Simulation summary

When Y2ScAlN4 (P2/m) is calculated with GGA-PBE, the compression modulus is 175 GPa.

We ran PET-OMAD-S (machine-learned potential) on orthorhombic ordered Hf0.5Ti0.5Si2 (Amm2) and found that its compression modulus is 133 GPa.

We ran PET-MAD-S 1.6 (machine-learned potential) on SnSeS (Imma) and found that its compression modulus is 43 GPa.

When tetragonal ordered InAs0.5P0.25Sb0.25 (P-42m) is calculated with r²SCAN, the compression modulus is 54 GPa.

We ran GGA-PBE on monoclinic ordered Mg0.25Cd0.25Zn0.5O (Pm) and found that its compression modulus is 114 GPa.

When monoclinic GeSi10Sn (Cm) is calculated with PET-MAD-S 1.6 (machine-learned potential), the compression modulus is 81 GPa.

When SnPbGe2Se4 (P4/mmm) is calculated with r²SCAN, the compression modulus is 55 GPa.

When CaMn2PAs (P3m1) is calculated with MACE-MPA-0 (machine-learned potential), the compression modulus is 62 GPa.

When In4GaAs2Sb3 (Cm) is calculated with SevenNet-0+D3(BJ) (machine-learned potential), the compression modulus is 45 GPa.

In experiments on Se (phase not stated), the bulk modulus is 9.1 GPa (298 K, isothermal). When cubic selenium (Se) (Pm-3m) is calculated with PET-OMat-S (machine-learned potential), the compression modulus is 56 GPa.

When Na2TaNbO6 (P4/mmm) is calculated with MACE-MPA-0 (machine-learned potential), the compression modulus is 182 GPa.

When orthorhombic ordered CsPbCl1.5Br1.5 (Amm2) is calculated with PET-MAD-S 1.6 (machine-learned potential), the compression modulus is 21 GPa.

We ran GGA-PBEsol on tetragonal ClCsITl (P4mm) and found that its compression modulus is 12 GPa.

When Sb2SSeI2 (Pmc21) is calculated with MACE-MPA-0+D3(BJ) (machine-learned potential), the compression modulus is 22 GPa.

In the lab, Na3P (hexagonal Na3As-type, P63/mmc) shows a bulk modulus of 26.5 GPa (powder, 300 K, XRD pressure-volume data). We ran GGA-PBEsol on orthorhombic sodium phosphide (Na3P) (Immm) and found that its compression modulus is 29 GPa.

When InGa2AlO6 (R3) is calculated with MACE-MPA-0 (machine-learned potential), the compression modulus is 184 GPa.